formula, symmetry, case, measured, theory, remark, result
Ge4S2TeSe, Pm, 2 + 2 superlattice, -, PBEsol, -, formation energy from the elements -0.22 eV/atom
TiNiCo2Si2, Pmc21, 1 + 1 superlattice, -, PBE, -, theoretical bandgap 0.00 eV
CdMnO2, "P3m1, #156", -, -, PBE, not the ground state, "near-Fermi-level density of states (DOS, window half-width ≈ 0.4 eV) 0.171 states/eV per atom; spin polarization near EF 55.90 %; maximum atom-resolved spin moment 4.216 Bohr magnetons"
GeO4Zr, "Pc, #7", -, -, PBE, -, mass density 5.812 g/cm³; mean nearest-neighbour distance 1.893 Å; lattice parameter a 4.908 Å; lattice parameter b 4.967 Å; unit cell dimension c 5.374 Å; β (conventional cell) 96.47 deg
Bi2FeO6Ru, "R3, #146", 1 + 1 superlattice, -, PBE+U, "doubtful: the average over energy may be far from the value at the Fermi level itself, and can even change the other way", "near-Fermi-level density of states (DOS, window half-width ≈ 0.4 eV) 0.373 states/eV per atom"
BiSbSeTe2, -, 2D slab, -, PBE+D3, -, theoretical minimum direct band gap 1.068 eV
Br2Ni, -, "2D slab, two layers, turned 180°, Br over Br", -, LDA, -, maximum atom-resolved spin moment 1.338 Bohr magnetons
Br2Cd, -, "2D slab, two layers, parallel, Br over a deeper Br", -, LDA, -, conduction band minimum below the vacuum level 4.25 eV
fcc Pd, -, -, volume = 14.75 Å³/atom (diffraction), r²SCAN, -, volume 15.0 Å³ per atom
Br2Pb, -, "2D slab, two layers, turned 180°, Br over Pb", -, rev-vdW-DF2, -, lattice parameter a 4.402 Å; mean nearest-neighbour distance 3.057 Å; out-of-plane distance between the outermost atoms 9.732 Å; center-to-center interlayer distance 6.331 Å
S4SnZr, "P2/m, #10", -, -, PBE+D3(BJ), -, theoretical bandgap 0.00 eV
SbSn, "P6/mmm, #191", 1 + 1 superlattice, -, r²SCAN, -, "near-Fermi-level density of states (DOS, window half-width ≈ 0.4 eV) 0.513 states/eV per atom"
ordered PtGe0.5Si0.5, "Pmn21, #31", -, -, MACE-MPA-0 (machine-learned potential), -, K0 171 GPa
S2Ta, -, 2D slab, -, r²SCAN, -, "near-Fermi-level density of states (DOS, window half-width ≈ 0.2 eV) 0.724 states/eV per atom"
AlBiGaSb, "P3m1, #156", 1 + 1 superlattice, -, revPBE+D3(BJ), -, volume 29.9 Å³ per atom
GeSi4Sn, "Pmma, #51", 2 + 2 superlattice, -, PBEsol, doubtful, elastic Debye temperature θD 422.8 K
ordered Al0.5Ga0.5P0.5As0.25Sb0.25, "P-4, #81", 2 + 2 superlattice, -, PBEsol, -, directionally averaged hole effective mass (harmonic mean) 0.197 m0
ordered Sn0.25Ge0.75Se, "Pm, #6", -, -, PBEsol, -, formation energy from the elements -0.28 eV/atom
LiTaS3, R3c, -, -, PBEsol, -, volume 18.5 Å³ per atom
ordered Hf0.5Ti0.5Si0.5Ge0.5, "Pmmm, #47", 1 + 1 superlattice, -, PBEsol, -, average bond length from Si to its 12 closest atoms 2.874 Å
Na4SiGeO6, Cm, 1 + 1 superlattice, -, MACE-MPA-0 (machine-learned potential), -, G_VRH 30.71 GPa; modulus of elasticity (Hill average) 78.40 GPa; highest phonon frequency at q = 0 for the cell used in the calculation 950.9 cm^-1; Poisson's ratio (Hill) 0.277; aggregate compressional wave velocity VP 5.885 km s⁻¹; isotropic aggregate VS 3.271 km s⁻¹
Ba2TiSnO6, P4/mmm, -, -, LDA, doubtful, average electron effective mass 0.63 m0
SSeSi, -, "2D slab, two layers, parallel, Se over Se", -, LDA+SOC, doubtful, conduction band minimum below the vacuum level 5.74 eV
Zn2AsBr, -, "sheet, two layers, turned 180°, Br over As", -, PBE+D3, doubtful, conduction band minimum below the vacuum level 4.01 eV